1. HfV26C27 (Fm-3m): r²SCAN bulk modulus 316 GPa
2. Pd2Cu (Immm): r²SCAN bulk modulus 176 GPa
3. NaZr2N3 (C2/m): r²SCAN bulk modulus 175 GPa
4. LiNi2ScO4 (Cmmm): r²SCAN+U+rVV10 bulk modulus 165 GPa
5. Ir5Be3Si2 (I4/m): r²SCAN bulk modulus 294 GPa
6. Ti12O25 (C2/m): r²SCAN bulk modulus 200 GPa
7. KPb2BiSe2S2 (R-3m): r²SCAN+rVV10 bulk modulus 44 GPa
8. CdBeS2 (Pna2_1): r²SCAN+rVV10 bulk modulus 79 GPa
9. Li3Hf7Ir7Cu3Ga3Sb4 (R3): r²SCAN bulk modulus 145 GPa
10. Zr7C3S6 (P-31m): r²SCAN bulk modulus 120 GPa
11. ScHfFe4 (F-43m): r²SCAN bulk modulus 138 GPa
12. UPt2Si2 (P4/nmm): r²SCAN bulk modulus 168 GPa
13. BaMn3Co8Ge3As2 (P4/mmm): r²SCAN bulk modulus 119 GPa
14. CsCu5AuP2 (P3m1): r²SCAN bulk modulus 68 GPa
15. Y6Hf12Ga4N9 (C2/m): GGA-PBEsol bulk modulus 155 GPa
16. Pb2ZnNiO6 (R3): r²SCAN+U bulk modulus 154 GPa
17. La3Al5SiO14 (P3): r²SCAN bulk modulus 120 GPa
18. tantalum (Pnma): r²SCAN bulk modulus 202 GPa [expt.: Ta (Im-3m): bulk modulus 200 GPa]
19. Si2O3Cl2 (R-3): r²SCAN+rVV10 bulk modulus 9 GPa
20. LuTa3O9 (P2_1/m): r²SCAN bulk modulus 154 GPa
21. VReCo2B2 (Pmn2_1): r²SCAN bulk modulus 338 GPa
22. MnCo2Ir7 (Pm): r²SCAN bulk modulus 298 GPa
23. K18Ni10Sn11O40 (P1): r²SCAN+U bulk modulus 99 GPa
24. Cd4Se3S (I-42m): r²SCAN bulk modulus 54 GPa
25. ZrAl2Ge (I4/mmm): r²SCAN bulk modulus 106 GPa
26. Ba3Y2Zr2Si16N28 (Cm): r²SCAN bulk modulus 196 GPa
27. Ru2HfGe (Fm-3m): r²SCAN bulk modulus 233 GPa
28. LiScTiO4 (P4122): r²SCAN bulk modulus 130 GPa
29. Pb4La2SnTe9 (C2/m): r²SCAN+rVV10 bulk modulus 31 GPa
30. Ti2NbAl (I4/mmm): r²SCAN bulk modulus 132 GPa
31. CdAl8B14 (P-6m2): r²SCAN bulk modulus 150 GPa
32. CaAlBO4 (Pnma): r²SCAN bulk modulus 150 GPa